| formula | symmetry | system | experiment | theory | remark | result |
|---|---|---|---|---|---|---|
| tetragonal InAl<sub>4</sub> | No. 139 | - | - | LDA | - | electronic density of states near the Fermi level (within about 0.2 eV) 0.437 states/eV per atom |
| Cu2SnS3 | Cc | - | volume = 20.06 Å³/atom (293 K, diffraction) | PET-MAD-S 1.6 (machine-learned potential) | - | V/N 20.0 Å^3/atom |
| orthorhombic TlInSeTe | No. 46 | -2% biaxial strain in the (010) plane | - | PBEsol | doubtful: the gap is so narrow that the bands may be inverted | orientationally averaged effective hole mass (harmonic average) 0.320 m_0 |
| 2H-WS<sub>2</sub> | No. 194 | - | - | LDA | - | electron band mass 0.52 m_0 |
| Mn3GeC | Pm-3m | - | - | PBEsol | - | total magnetic moment per atom 0.59 μB per atom |
| Co5Pd3 | C2/m | -3% uniaxial strain along [010] | - | vdW-DF-cx | - | electronic density of states near the Fermi level (within about 0.2 eV) 1.026 states/eV per atom; spin polarisation in the vicinity of the Fermi level -73.39 %; highest spin magnetic moment among all atomic sites 1.817 μ_B |
| monoclinic SnGeSi<sub>4</sub>P<sub>8</sub> | No. 6 | on the lattice of SnGeSi4As8 | - | r²SCAN+D3(BJ) | - | electronic density of states near the Fermi level (within about 0.4 eV) 0.234 states/eV per atom |
| tetragonal Fe<sub>3</sub>P | No. 82 | - | - | revPBE | - | calculated energy gap 0.00 eV |
| hexagonal Sc<sub>2</sub>GaAlO<sub>6</sub> | No. 187 | - | - | SevenNet-l3i5 (machine-learned potential) | - | E<sub>f</sub> -2.97 eV atom⁻¹ |
| monoclinic Bi<sub>4</sub>NO<sub>4</sub>Br | No. 12 | -4.5% uniaxial strain along [010], other dimensions held | - | PBE | - | E<sub>strain</sub> 17.51 meV/atom; uniaxial stress (+ tensile, − compressive) -6.560 GPa |
| GeS | - | 2D slab, -2% biaxial strain in its plane | - | PBE | - | lowest ω<sub>opt</sub>(Γ) (< 0 if imaginary) 81.63 cm-1 |
| orthorhombic FeCoPt<sub>2</sub>B<sub>2</sub> | No. 42 | - | - | PET-OMat-S (machine-learned potential) | - | V/N 11.0 Å^3/atom |